{"compound": "Sn4AgAu3", "space_group": "R3", "method": "PBE", "a-axis lattice constant [Å]": 8.754, "c lattice constant [Å]": 8.282, "calculated density [g cm⁻³]": 10.64, "average nearest-neighbor distance [Å]": 2.894, "shortest Ag–X distance (X in the first shell) [Å]": 2.986, "longest Ag bond length in the first coordination shell [Å]": 3.175}
{"compound": "CuSr2O3", "space_group": "Immm", "system": "ε_[010] = -0.75%, uniaxial", "method": "PBE", "electronic DOS in a window of about ±0.2 eV centered on the Fermi energy [states/eV per atom]": 0.124, "elastic strain energy [meV atom⁻¹]": 0.444}
{"compound": "ZnSb2P2I2", "space_group": "R3m", "method": "r2SCAN", "electronic DOS in a window of about ±0.4 eV centered on the Fermi energy [states/eV per atom]": 0.390}
{"compound": "bcc Au", "method": "AM05", "remark": "doubtful", "electronic DOS in a window of about ±0.2 eV centered on the Fermi energy [states/eV per atom]": 0.272}
{"compound": "V2ScCsO7", "space_group": "Pmc2_1", "method": "PBE+U", "average volume per atom [A^3/atom]": 13.3}
{"compound": "SrAuSi3", "space_group": "I4mm", "system": "+0.75% biaxial strain in the (001) plane", "method": "PBEsol", "ε⊥ (normal to the (001) plane) [%]": -0.681}
{"compound": "MnBe2", "space_group": "P6_3/mmc", "system": "(0001) plane strained biaxially by -0.8%", "method": "PBEsol", "electronic DOS in a window of about ±0.4 eV centered on the Fermi energy [states/eV per atom]": 0.620, "elastic strain energy [meV atom⁻¹]": 1.737, "mean biaxial stress (tension positive) [GPa]": -3.966}
{"compound": "WHfO5", "space_group": "Pm", "system": "(100) plane strained biaxially by +3%", "method": "PBE", "computed band gap [eV]": 0.00}
{"compound": "BaCoSO", "space_group": "Cmcm", "system": "spins alternating (001) planes", "method": "PBEsol", "largest local spin magnetic moment μ_spin [μB]": 1.902, "relative energy (reference: run with ferromagnetic initial moments) [meV per Co atom]": -78.91, "experiment": "BaCoSO (orthorhombic, BaZnSO type, Cmcm): ordered moment = 3.017 μB (single crystal, for Co, 100 K, neutron Laue diffraction refinement)"}
{"compound": "layered perovskite Sr2MoO4", "space_group": "I4/mmm", "system": "at 2 GPa", "method": "PBEsol", "a-axis lattice constant [Å]": 3.864, "c lattice constant [Å]": 12.78, "calculated density [g cm⁻³]": 5.834, "average nearest-neighbor distance [Å]": 2.110, "shortest O–X distance (X in the first shell) [Å]": 1.932, "longest O bond length in the first coordination shell [Å]": 2.093, "experiment": "Sr2MoO4 (I4/mmm) at ambient pressure: a = 3.918, c = 12.854 Å (powder X-ray diffraction)"}
{"compound": "TaBi2PO8", "space_group": "Cm", "method": "MACE-MPA-0 (machine-learned potential)", "enthalpy of formation [eV per atom]": -2.02}
{"compound": "InGaO3", "space_group": "R3c", "method": "LDA", "computed minimum direct band gap [eV]": 1.758, "experiment": "InGaO3 (β-Ga2O3 type, C2/m): band gap = 3.3 eV (approximate)"}
{"compound": "TiSiO4", "space_group": "Cmmm", "system": "(001) plane strained biaxially by +0.5%", "method": "PET-OMat-S (machine-learned potential)", "remark": "without LO-TO splitting", "highest optical phonon frequency at Γ [cm^-1]": 821}
{"compound": "NiCoGeSi", "space_group": "Pmn2_1", "method": "WC", "electronic DOS in a window of about ±0.2 eV centered on the Fermi energy [states/eV per atom]": 0.324}
{"compound": "Ta2Fe4O9", "space_group": "P-3c1", "system": "(0001) plane strained biaxially by +1.5%", "method": "PBE", "magnetic moment [μ_B/atom]": 1.07}
{"compound": "Ge2Si", "space_group": "P3m1", "system": "-1.5% uniaxial strain along [11-20]", "method": "GFN1-xTB (tight binding)", "elastic strain energy [meV atom⁻¹]": 1.774, "axial stress under uniaxial loading (tensile positive) [GPa]": -1.613}